Calculated properties

We ran r²SCAN on DyHfN2 (space group R-3m) and found that its theoretical density is 11.93 g/cm^3, its energy above the lowest-energy combination of other phases is -21 meV/atom and its electronic DOS g(EF) is 0.21 per eV per atom. We ran r²SCAN on the (0001) surface of Ti8Hg4CN3 (space group P-3m1) and found that its specific surface energy is 1.76 J/m2. When the (001) surface plane of BaCe2O4 (space group Pnma) is calculated with RPBE, the adsorption energy of atomic nitrogen at the GGA-RPBE level is 1.30 eV. When a neutral vacant arsenic site in YAsS (space group Pnma) is calculated with r2SCAN+rVV10, the net magnetic moment of the vacancy supercell relative to the pristine supercell is 0.00 Bohr magnetons. We ran r²SCAN on the (10-13) surface plane of SrBe3O4 (space group P-62c) and found that its specific surface energy is 1.38 J/m2. We ran r2SCAN+rVV10 on 4H-NbSe2 and found that its volume is 22.4 Å3/atom. Experimentally, it has a volume of 22.24 Å³/atom (diffraction). We ran r2SCAN+rVV10 on AgCu16Mg8Ge7Te32 (space group I-42m) and found that its volume is 28.0 Å3/atom. We ran r²SCAN on a boron interstitial defect in La2MgNbO6 (space group P21/c) and found that its total magnetic moment of the cell with one extra B atom relative to the pristine cell is -3 Bohr magnetons. When MgMn2SnO6 (space group R3) (transition: Curie) is calculated with HSE06 fit to orders, Monte Carlo, the Curie temperature from HSE06 energy mapping is 107 K. We ran revTPSS on Sr2Pd6Ge (space group C2/m) and found that its volume is 18.6 Å3/atom. We ran r2SCAN+rVV10 on the (110) surface plane of chalcopyrite AgGaSe2 and found that its electron affinity (semilocal DFT) is 4.71 eV and its semi-local DFT ionization potential (IP) is 5.64 eV. When Mg6GeO8 (space group Fm-3m) is calculated with HSE, the theoretical minimum vertical gap between the valence and conduction bands is 6.18 eV and the theoretical electronic band gap Eg with SOC included is 6.17 eV. We ran r²SCAN on Ti3VGa2N2 (space group P3m1) and found that its total magnetic moment per atom is 0.00 μB/atom. When the (0001) surface of Cs3Ag3Bi2 (space group R-3m) is calculated with RPBE (remark: relaxed again to a volume 14% larger than its try's), the adsorption energy of atomic hydrogen at the GGA-RPBE level is 1.008 eV, the CO adsorption energy (RPBE) is -0.13 eV and the energy of adsorption of H minus that of CO using the Hammer–Hansen–Nørskov revised PBE (RPBE) functional is 1.14 eV. When the (310) surface plane of Zr9O2N4 (space group C2/m) is calculated with r²SCAN, the electron work function is 2.83 eV. When PaMoO5 (space group C2/c) is calculated with r²SCAN, the formation energy from the elements is -2.93 eV/atom. When the (10-14) surface of CeZnGe (space group P63/mmc) is calculated with RPBE, the adsorption energy of intact CO2 (RPBE) is -1.65 eV. We ran G0W0 with spin-orbit coupling on PbCl2-type BaBrCl (space group Pnma) and found that its theoretical band gap is 7.43 eV. We ran r2SCANh on CrSn7O16 (space group R-3) (remark: the magnetic order is undecided) and found that its total magnetic moment per atom is 0.08 μB/atom. We ran r²SCAN on cubic CdS (space group F-43m) and found that its electronic dielectric permittivity εel (r2SCAN meta-GGA) is 5.50. In the lab, it shows an electronic permittivity of 5.27 (zincblende). When Mg30CoMnO32 (space group P4/mmm) is calculated with r2SCAN+U, the theoretical density is 3.75 g/cm^3 and the energy above the lowest-energy combination of other phases is 4 meV/atom. When the (001) surface of Ti4CO5 (space group C2/m) is calculated with the study of adsorption in BEEF-vdW (on RPBE's structures), the BEEF-vdW error estimate for E_ads(H) is 0.21 eV. When Ga2Te3 (space group Cc) is calculated with HSE06+D3, the formation energy from the elements is -0.38 eV/atom. Measurements on Ga2Te3 (F-43m) find a formation enthalpy of -193 kJ/mol (298 K, calorimetry). We ran r²SCAN on the (001) surface plane of Bi3InTa4O16 (space group P2) and found that its specific surface energy is 0.93 J/m2.